We ran SOGGA on LaTi2Ge4 (space group I4/mmm) and found that its formation energy is -0.61 eV per atom.

Experiment gives MgF2 (P42/mnm) a volume of 10.87 Å³/atom (diffraction). When fluorite-type magnesium difluoride (space group Fm-3m) is calculated with DFT-PBEsol, the volume is 9.9 Å³ per atom.

When ordered PbS0.5Se0.25Te0.25 (space group Cm) is calculated with DFT-HSE06, the formation energy is -0.53 eV per atom.

In experiments on unstrained FeGe2 (I4/mcm), the band gap is 0 eV (metallic, no gap). We ran DFT-r2SCAN on FeGe2 (space group I4/mcm) (-2.4% uniaxial strain along [001], other dimensions held) and found that its calculated band gap is 0.00 eV.

When Rb4IrO4 (space group C2/m) is calculated with SCAN0, the magnetic moment is 0.33 μB per atom.

When Pb2CdSeSTe (space group Cm) is calculated with AM05 (remark: doubtful: it includes the strain energy of another functional's geometry), the formation energy is -0.42 eV per atom.

Experiment gives Nb3Ga (Pm-3n) a band gap of 0 eV (a metal, no gap). We ran r2SCAN+SOC on Nb3Ga (space group Pmmn) and found that its calculated band gap is 0.00 eV.

We ran MVS on ordered Mg0.5Zn0.5Se (space group P3m1) (external pressure of 1.5 GPa) and found that its calculated band gap is 3.19 eV.

When CaCoPH (space group R-3m) is calculated with AM05, the density of states within about 0.2 eV of the Fermi level is 0.738 states/eV per atom.

As measured, unstrained WSnO4 (Pnna) has a highest zone-centre phonon of 778 cm⁻¹ (powder, micro-Raman spectroscopy). When WSnO4 (space group Pnna) (+1.5% biaxial strain in the (001) plane) is calculated with DFT-r2SCAN (remark: without LO-TO splitting), the highest zone-center phonon is 971 cm⁻¹.

When SrNaN (space group Cmcm) is calculated with DFT-HSE06, the calculated smallest direct gap is 0.200 eV.

When HfPt2Cu (space group I4/mmm) is calculated with DFT-PBEsol, the volume is 15.2 Å³ per atom.

We ran PBEsol+D3 on In2GaAlN2P2 (space group Amm2) and found that its formation energy is -0.33 eV per atom.

We ran DFT-r2SCAN on B4AlSb3As2 (space group Imm2) and found that its longest distance from As to its first shell of neighbours is 2.193 Å.

When ordered Mg0.8Zn0.2Se (space group R3m) is calculated with r2SCAN+D4, the electron effective mass is 0.20 electron masses.

When alpha-dimagnesium tricarbide (biaxial ε∥ = -2.4%, (001) plane) is calculated with DFT-HSE06, the calculated band gap is 2.75 eV.

We ran DFT (LDA) on Cu2Ga2Sn (space group P-3m1) and found that its formation energy is 0.03 eV per atom.

We ran PBEsol+SOC on Cd2CuZnO4 (space group P-42m) and found that its calculated band gap is 0.00 eV.

When scheelite-type silver pertechnetate is calculated with DFT-PBEsol, the lowest optical phonon at the zone centre (negative if imaginary) is 69.36 cm⁻¹.

When NbRhNi (space group P63/mmc) is calculated with DFT-r2SCAN (remark: without LO-TO splitting), the highest zone-center phonon is 260 cm⁻¹.

When Ta3PtN (space group Pm-3m) is calculated with BEEF-vdW, the formation energy is -0.61 eV per atom.

We ran DFT-PBEsol on dimanganese nitride (space group P63/mmc) (external pressure of 2 GPa) (remark: without LO-TO splitting) and found that its highest zone-center phonon is 614 cm⁻¹.

We ran DFT-PBEsol on Pd2Cl5F3 (space group Cm) and found that its formation energy is -0.66 eV per atom.

We ran r2SCAN+SOC on RhAl3 (space group C2/c) and found that its volume is 14.5 Å³ per atom.

We ran vdW-DF-cx on ordered In0.25Ga0.75P0.75As0.25 (space group R3m) (biaxial ε∥ = -1%, (0001) plane) and found that its calculated band gap is 0.40 eV.

We ran WC on Ruddlesden-Popper dibarium stannate (space group I4/mmm) and found that its calculated band gap is 2.81 eV.

As measured, SiC (R3m) at ambient pressure has a volume of 10.33 Å³/atom (diffraction). We ran GFN1-xTB (tight binding) on carborundum (space group P-6m2) (external pressure of 2 GPa) and found that its volume is 14.7 Å³ per atom.

We ran SevenNet-l3i5 (machine-learned potential) on ordered PbSi0.5Ge1.5 (space group Imm2) (remark: without LO-TO splitting) and found that its highest zone-center phonon is 341 cm⁻¹.

When WPdCu (space group Cmcm) is calculated with DFT-PBEsol, the volume is 13.7 Å³ per atom.

We ran DFT (LDA) on CdSbP (space group C2) (+1.5% strain along [100], no Poisson relaxation) (remark: without LO-TO splitting) and found that its highest zone-center phonon is 420 cm⁻¹.

We ran HSE06+BSE on MgAl2SnO6 (space group R3) and found that its refractive index at 589 nm with excitons is 1.907.

We ran PET-OMat-S (machine-learned potential) on silicon monoarsenide (space group I4mm) and found that its volume is 18.9 Å³ per atom.